vdW-DF2 gives Hf2CaSrN4 in P4mm a lowest optical phonon at the zone centre (negative if imaginary) of -73.77 cm⁻¹.
rVV10 gives Ti3HfS3Se5 in P3m1 (remark: without LO-TO splitting) a highest zone-center phonon frequency of 321 cm-1.
SevenNet-l3i5 (machine-learned potential) predicts that Ni2CuTa4 in Cmmm has a volume of 15.0 Å³/atom.
DFT (r2SCAN) gives BiSe2 in Ibam a calculated band gap of 0.00 eV.
AM05 gives TlK2PO4 in Imm2 a mean electronic relative permittivity of 3.171 and a long-wavelength refractive index (mean over directions) of 1.781.
HSE03 predicts that V3Se in Pm-3n has a volume of 12.7 Å³/atom.
HISS gives Rb2InH5 in I4mm a lowest optical phonon at the zone centre (negative if imaginary) of -287.7 cm⁻¹.
DFT (LDA) gives BeMgSe2 in I-42d a volume of 20.4 Å³/atom.
optB86b-vdW gives AuNaC2 in C2/m a volume of 17.9 Å³/atom.
hybrid DFT (HSE06) gives InAu3 in Pm-3m (keeping the Pd3In lattice) a calculated band gap of 0.00 eV.
hybrid DFT (HSE06) gives AgNiCo in I4mm (remark: doubtful: the cell isn't fully relaxed) a volume of 14.0 Å³/atom.
DFT-PBEsol predicts that CuPdZrMg in F-43m has a density of states within about 0.2 eV of the Fermi level of 0.779 states/eV per atom, a mean Fermi velocity of 3.986 10⁵ m/s, a shear modulus (Hill average) of 40.91 GPa, a Young's modulus (Hill average) of 110.4 GPa, an elastic constant C11 of 159.5 GPa and an elastic constant C12 of 104.0 GPa.
DFT (r2SCAN) predicts that V3NbY4Si4 in I-42m (remark: doubtful) has a volume of 19.6 Å³/atom.
PET-OMAD-S (machine-learned potential) predicts that Ga2Sc3N5 in R-3m has a volume of 10.4 Å³/atom.
DFT-PBEsol predicts that MgKRbO2 in I4mm has a volume of 22.0 Å³/atom.
rVV10 predicts that CaS2O6 in R3 has a lowest optical phonon at the zone centre (negative if imaginary) of 92.49 cm⁻¹.
vdW-DF3-opt2 gives tungsten triselenide (WSe3) in Im-3 a volume of 22.3 Å³/atom.
PET-OMat-S (machine-learned potential) predicts that Cu4ZnNb in F-43m has a lowest optical phonon at the zone centre (negative if imaginary) of 71.37 cm⁻¹.
hybrid DFT (HSE06) predicts that CrTiZr2Hf4N4 in Imm2 has a volume of 14.7 Å³/atom.
hybrid DFT (HSE06) predicts that TiGeTe4 in P2_12_12 has a volume of 28.3 Å³/atom.
DFT-PBEsol gives MgMnSn in P4/nmm a bulk modulus of 61 GPa.
hybrid DFT (HSE06) gives zinc orthogermanate (Zn2GeO4) in Cmmm a calculated band gap of 2.93 eV. In the lab, Zn2GeO4 (R-3) shows a band gap of 4.68 eV.
WC gives Ga2FeMn in Fm-3m (keeping the MnFeAl2 lattice) a density of states within about 0.2 eV of the Fermi level of 1.127 states/eV per atom, a mean Fermi velocity of 1.954 10⁵ m/s, a spin polarisation near the Fermi level of -60.71 % and a largest spin moment on one atom of 2.421 μB.
MACE-MPA-0 (machine-learned potential) gives Al5RhMoNb in Pmm2 a formation energy of -0.43 eV/atom.
DFT (r2SCAN) gives IrBaGe3 in I4mm a formation energy of -0.56 eV/atom.
DFT-PBEsol predicts that cubic potassium tantalum oxide (-0.75% isotropic strain within the (110) plane) has a lowest optical phonon at the zone centre (negative if imaginary) of 78.71 cm⁻¹.
hybrid DFT (HSE06) predicts that tungsten monoboride (WB) in P2_1/m has a volume of 10.3 Å³/atom. When WB (I41/amd) is measured, the volume is 10.27 Å³/atom (diffraction).
r2SCAN+SOC gives CaLaIrCu in Amm2 a formation energy of -0.43 eV/atom.
hybrid DFT (HSE06) gives Mg4TeSe3 in Pm-3m (+2% isotropic strain within the (111) plane) a lowest optical phonon at the zone centre (negative if imaginary) of 53.09 cm⁻¹.
DFT (r2SCAN) predicts that GaNiIr2 in P4/mmm has an elastic constant C13 of 241.5 GPa, an elastic constant C33 of 338.6 GPa, an elastic constant C44 of 173.5 GPa, a Poisson's ratio (Hill average) of 0.340, a longitudinal speed of sound in a polycrystal of 4.978 km/s and a transverse speed of sound in a polycrystal of 2.451 km/s.
DFT (r2SCAN) predicts that Ca2SbN3 in C2/c has a formation energy of -0.66 eV/atom.
PET-OMat-S (machine-learned potential) predicts that chalcopyrite cadmium tin diarsenide (-0.5% isotropic strain within the (100) plane) has a volume of 29.5 Å³/atom.